- SrCaMg2Ag4 (Pmm2, No. 25), +1.2% biaxial strain in the (010) plane: HSE06 hybrid DFT computed band gap 0.00 eV
- BaCaTe2 (P4/mmm, No. 123): TPSSh computed band gap 2.19 eV
- MnCo2Cu4Pt (Fmm2, No. 42), on the lattice of MnCo2Ni4Pt: r2SCAN meta-GGA computed band gap 0.00 eV
- CCl2F3I (Cmce, No. 64): SOGGA11-X computed band gap 5.32 eV
- Cs2HfClBr5 (I4mm, No. 107), on the lattice of Cs2TiClBr5: HSE06 hybrid DFT computed band gap 4.36 eV
- AgCS3 (R-3c, No. 167): HSE06 hybrid DFT computed band gap 0.00 eV
- C4H12CuN2O4 (P21/c, No. 14): PBEsol+DMFT computed band gap 3.14 eV
- K2CaCl4 (I4/mmm, No. 139), on the lattice of K2CaBr4: HSE06 hybrid DFT computed band gap 5.61 eV
- SrScAgSSe2 (Cmcm, No. 63): GW (G0W0@HSE06) computed band gap 2.42 eV
- L10 TiRh, -1% biaxial strain in the (001) plane: r2SCAN+rVV10 computed band gap 0.00 eV [measured: unstrained TiRh (phase not stated): band gap 0 eV (a metal, no gap)]
- CaIn2Te4 (I422, No. 97), -1.5% biaxial strain in the (001) plane: HSE06 hybrid DFT computed band gap 1.44 eV
- AlIn (Pmma, No. 51): DFT (PBEsol) computed band gap 0.00 eV
- PdCu5Sn2 (Pmm2, No. 25): TPSS computed band gap 0.00 eV
- ZnSiPAs (Cc, No. 9): DSH computed band gap 1.78 eV
- Ti2MnPt2CuAl2 (P-4m2): HSE06 hybrid DFT computed band gap 0.00 eV
- Ba2SeH2 (I4/mmm, No. 139), +1.6% uniaxial strain along [100]: DFT (PBEsol) computed band gap 1.98 eV
- NaLiZnTe2 (P3m1), -1.5% biaxial strain in the (0001) plane: ωB97X computed band gap 6.04 eV
- MgLuPd4In2 (R-3m, No. 166): HSE06 hybrid DFT computed band gap 0.00 eV
- Au4B4TeSSe6 (P1): HSE06 hybrid DFT computed band gap 1.37 eV
- C6Al2Cl10N2S4 (P-1, No. 2), +2% uniaxial strain along [001]: r2SCAN+D4 computed band gap 0.94 eV
- Ti4MoCu3 (P4/mmm), -2.4% uniaxial strain along [100], other dimensions held: r2SCAN meta-GGA computed band gap 0.00 eV
- NbRu2Li (Fm-3m), on the lattice of NbRu2Zn: HSE06 hybrid DFT computed band gap 0.00 eV
- ZrTe5 (Cmcm, No. 63), +0.75% uniaxial strain along [001]: r2SCAN+D3(BJ) computed band gap 0.00 eV [measured: unstrained ZrTe5 (orthorhombic Cmcm): band gap 0.01 eV (single crystal, 2 K, magneto-optical transmission)]
- IrRhSi2 (P21/m, No. 11), -0.5% biaxial strain in the (010) plane: AM05 computed band gap 0.00 eV
- Ag3Cu3Sn2 (R3m, No. 160), at 3 GPa: DFT-LDA computed band gap 0.00 eV
- Sn2H2Cl4 (P21/c, No. 14), +2% biaxial strain in the (001) plane, other dimensions held: PBE0 computed band gap 5.13 eV
- RuFeP4 (P2/m), +1% biaxial strain in the (001) plane: r2SCAN+rVV10 computed band gap 0.43 eV
- FeCl2F6 (R-3), at 4.5 GPa: rev-vdW-DF2 computed band gap 0.00 eV
- K2TeAt6 (I4/m, No. 87): HSE06 hybrid DFT computed band gap 1.73 eV
- coesite (SiO2), -1.6% uniaxial strain along [001]: DFT-LDA (remark: doubtful: a label or description may not fit the structure that was computed) computed band gap 5.64 eV [measured: unstrained SiO2 (amorphous, fused silica): band gap 8.9 eV]
- K2AgYb3S6 (C2/m, No. 12): r2SCAN-L (remark: 4f levels left out) computed band gap 2.51 eV
- C4H10N2O4 (P212121, No. 19): rVV10 computed band gap 4.65 eV [measured: optical gap 5.1 eV (single crystal, UV-vis absorbance and diffuse reflectance edge)]